Computed values

Compound  Space group  System  Theory  Remark  Result  experiment
V2Pb  I4/mmm  -  r2SCAN meta-GGA  -  near-Fermi-level density of states (DOS, window half-width ≈ 0.2 eV) 0.651 states/eV per atom; average Fermi velocity 3.000 10⁵ m/s  -
Hf2ZrS6  Cm  under uniaxial strain of +1% in the [100] direction  r2SCAN+D3(BJ)-ATM+SOC  -  atomic volume 22.4 Å3/atom  -
KRbO2  Imm2  -  GGA-PBEsol  -  computed minimum direct band gap 2.115 eV  -
CoPt2Ni  P2/m  +1.2% biaxial strain in the (001) plane  EAM (force field)  -  atomic volume 12.9 Å3/atom  -
ordered Pd2In0.5Ga0.5Al2  C2/m  under uniaxial strain of -1% in the [001] direction  GGA-PBEsol  -  near-Fermi-level density of states (DOS, window half-width ≈ 0.2 eV) 0.255 states/eV per atom; E_strained − E_unstrained 0.764 meV per atom; axial stress under uniaxial loading (tensile positive) -1.481 GPa  -
MgNi2Ga  P4/mmm  -  TM  -  near-Fermi-level density of states (DOS, window half-width ≈ 0.2 eV) 0.543 states/eV per atom; average Fermi velocity 4.648 10⁵ m/s  -
GeSi4C5  I-4  -  PET-OMAD-S (machine-learned potential)  -  bulk modulus B 206 GPa  -
Ag2CdSiSe4  I-42m  -  r2SCAN meta-GGA  -  formation energy per atom -0.44 eV/atom  -
Ti6RhTe2  P-62m  -  GGA-PBEsol  -  lowest q = 0 optical phonon frequency ν_opt (minus sign if imaginary) 104.2 cm^-1; ρab (phonon-limited, 300 K) 203.7 μΩ·cm; c-axis electron-phonon resistivity at room temperature 35.93 μΩ·cm; electron-phonon interaction constant lambda 0.552; electronic MFP λe (T = 300 K) 2.244 nm  -
SC16 GaAs  Pa-3  +2% uniaxial strain along [001]  r2SCAN50  -  atomic volume 20.7 Å3/atom  unstrained GaAs (F-43m): volume 22.59 Å³/atom (diffraction)
zinc tungstate  I41/a  -  r2SCAN meta-GGA  -  ⟨ε∞⟩ 4.653; long-wavelength refractive index n∞ averaged over polarisation directions 2.157; signed birefringence (nε − nω) -0.135  ZnWO4 (P2/c): refractive index 2.2
LaHf2Cu3In6  C2/m  -  AM05  -  near-Fermi-level density of states (DOS, window half-width ≈ 0.4 eV) 0.487 states/eV per atom  -
ordered HgSe0.75S0.25  Amm2  under uniaxial strain of -4.5% in the [010] direction  r2SCAN meta-GGA  -  atomic volume 29.7 Å3/atom  -
L12 TiPd3  Pm-3m  +1.5% biaxial strain in the (111) plane, other dimensions held  SevenNet-l3i5 (machine-learned potential)  -  lowest q = 0 optical phonon frequency ν_opt (minus sign if imaginary) -48.94 cm^-1  -
Zn3BiI3  Pm  -  r2SCAN meta-GGA  doubtful  ε(0) 10.6  -
Mg3NbSbO8  R3m  -  r2SCAN meta-GGA  doubtful: two programs disagree under PBEsol  signed birefringence (nε − nω) 0.044  -
LiCuSe  F-43m  at the lattice parameters of LiCuS  HSE06 hybrid DFT  -  computed bandgap energy 2.20 eV  -
Cd5Sn3Se8  R-3m  -  sX-LDA  -  computed bandgap energy 0.00 eV  -
GeSi3  Cmcm  -2.25% biaxial strain in the (001) plane, other dimensions held  GFN1-xTB (tight binding)  -  computed bandgap energy 0.18 eV  -
HfTaCu  P4/nmm  -  r2SCAN meta-GGA  doubtful  Drude plasma frequency for light polarized along c 2.663 eV  -
ordered AlSb0.5As0.5  P-4m2  1:1 superlattice  PBEsol+D3(BJ)  -  effective mass of electrons 0.13 m_e  -
RuRhInSn  F-43m  -  HISS  -  computed bandgap energy 0.00 eV  -
Ni2CuAl  I-4m2  -  r2SCAN meta-GGA  -  atomic volume 11.3 Å3/atom  -
LaCu2Sn3  P6/mmm  -  GGA-PBEsol  doubtful  near-Fermi-level density of states (DOS, window half-width ≈ 0.2 eV) 0.445 states/eV per atom  -